LDA run on InGaSb2 (P3m1, no. 156), (11-20) surface, 9.1 Å film finished: calculated band gap = 0.9 eV; vs lab value: bulk Ga0.5In0.5Sb (alloy, F-43m): band gap 0.43 eV
MEAM (force field) run on Fe3Co2Ni (Cmmm, no. 65) (remark: doubtful: it relaxed to a cell whose proportions differ from the given one's by over 8%) finished: volume = 12 Å³ per atom
PBEsol run on cobalt disilicide (P4/mmm, no. 123) finished: formation energy = -0.4 eV per atom; vs lab value: CoSi2 (Fm-3m): formation enthalpy -24.6 kcal/mol, or -0.356 eV/atom (298 K)
PBEsol run on Cs3RbH4 (Pm-3m) finished: formation energy = -0.2 eV per atom
SCAN run on Ta2Nb2AsP3 (C2, no. 5) finished: density of states within about 0.4 eV of the Fermi level = 0.186 states/eV per atom
r2SCAN+rVV10 run on CrBr3 (R-3), sheet, 1 layer finished: largest spin moment on one atom = 3.041 μB
rev-vdW-DF2 run on AlB3N4 (Pm, no. 6), neutral B-site vacancy (VB) (site 3 of 3), 32-atom cell finished: mean outward shift of the defect site's first shell of neighbours = 0.237 Å, largest shift of a host atom = 0.539 Å
r2SCAN run on W3Zr2Si4 (C2/m, no. 12) finished: density of states within about 0.4 eV of the Fermi level = 0.482 states/eV per atom
PBEsol run on In2SeS, atomically thin sheet finished: calculated widest gap near the Fermi level = 1.561 eV, calculated gap between filled and empty levels = 1.561 eV
r2SCAN run on PdNiSi2 (Pmc2_1, no. 26), (010) surface, 5.9 Å film finished: density of states within about 0.2 eV of the Fermi level = 0.550 states/eV per atom
PBEsol run on rocksalt tin(II) selenide, (110) surface, 8.4 Å film finished: calculated band gap = 0.6 eV; vs lab value: bulk SnSe (orthorhombic (GeS-type, Pnma)): band gap 0.99 eV (single crystal, 20 K, x-polarised optical absorption)
mBJ run on Ge3Si3N8 (Pm, no. 6) finished: calculated widest gap near the Fermi level = 4.821 eV, calculated gap between filled and empty levels = 4.821 eV
PBEsol run on ThGa2 (P6/mmm, no. 191), Si-for-Ga substitution (SiGa), under -0.75% of biaxial strain in the (0001) plane, 1 in 16 finished: lattice constant a = 4.188 Å, lattice constant c = 4.206 Å, mean distance from the doped site to its 3 nearest neighbours = 2.412 Å, change in volume per atom = -0.389 %
SevenNet-l3i5 (machine-learned potential) run on lead zirconate titanate 50/50 (P4mm, no. 99), Sb-for-Pb substitution (SbPb) (site 2 of 2), 1 in 6 (remark: doubtful: it relaxed to a cell whose proportions differ from the given one's by over 8%) finished: substitution energy = 0.9 eV
PBEsol run on In2GaSb3 (Imm2), (100) surface, 6.8 Å film finished: ionization energy = 4.6 eV
MS2 run on ZnCdSn2O6 (R3) finished: hole mass (harmonic mean over directions) = 2.512 m_e
PBE+D3(BJ) run on SrSnP, (100) thin film, about 9 Å thick (on the ordered crystal's own axes) finished: work function = 3.4 eV
PBE run on AgAl3 (P2/c, no. 13), (010) surface, 11.5 Å film finished: density of states within about 0.2 eV of the Fermi level = 0.379 states/eV per atom
PBE+D3(BJ) run on WSeTe (P-3m1), sheet, 1 layer finished: calculated band gap = 1.4 eV
PBEsol run on HfTi2VO8 (Pm), W substituting for Ti (site 2 of 2), 1 in 4 (remark: doubtful: the moment doesn't fit the electron count, so bands are partly filled on this k-mesh) finished: calculated widest gap near the Fermi level = 2.527 eV, calculated gap between filled and empty levels = 0.000 eV
PBE+D3(BJ) run on brucite MgH2O2, atomically thin sheet, 1 layer finished: calculated smallest direct gap = 3.263 eV
HSEsol run on WSTe (P6_3mc, no. 186), atomically thin sheet, 2 layers (remark: doubtful) finished: electron affinity = 3.0 eV
PBE run on α-MoSi2 (I4/mmm) finished: density of states within about 0.4 eV of the Fermi level = 0.117 states/eV per atom
rev-vdW-DF2 run on Nb2MoWS4Se4 (Pm, no. 6) finished: density of states within about 0.4 eV of the Fermi level = 0.511 states/eV per atom, energy of mixing from NbWS2Se2 and NbMoS2Se2 in the Pm structure = 4.601 meV/atom